Computed values

Calculations on LaSnI (space group R-3m) with r2SCAN+rVV10 yield a volume per atom of 37.2 Å3/atom.
When ZnSnO3 (R-3) is measured, the band gap is 3.7 eV (powder, optical absorption). With HSE06, we obtain for ilmenite ZnSnO<sub>3</sub> a calculated smallest direct band-gap energy E<sub>g</sub>,dir of 3.48 eV.
Calculations on the LiPt<sub>3</sub>P (11-21) surface (space group P-62m) with r²SCAN yield a specific surface energy of 1.18 J m⁻².
Calculations on InP, doped with 10^20.25 cm⁻³ Zn, grown at 1000 °C with anion share 0.33 and 10^−1 bar of hydrogen, annealed at 475 °C with VASP (PBEsol with hybrid band edges) yield a decimal logarithm of the hole number density per cubic centimetre of 18.79, an acceptor ionisation energy of 0.0341 eV, a base-10 logarithm of the compensating charge per cubic centimeter of 19.84 and a thermodynamic supersaturation of 0.0823 eV.
With GGA-PBE, we obtain for NaYIn2Br6 (space group P21/c) a net magnetization of 0.00 μ_B/atom.
Calculations on Ho<sub>2</sub>Pt (space group Pnma) with r²SCAN yield a volume per atom of 24.3 Å3/atom.
Calculations on NaAcS<sub>2</sub> (space group P2/m) with GGA-PBEsol yield a volumetric mass density of 4.89 g cm⁻³.
With r2SCAN+rVV10, we obtain for the YNi<sub>4</sub>In (100) surface (space group F-43m) (treated as non-magnetic) a specific surface energy of 2.01 J m⁻².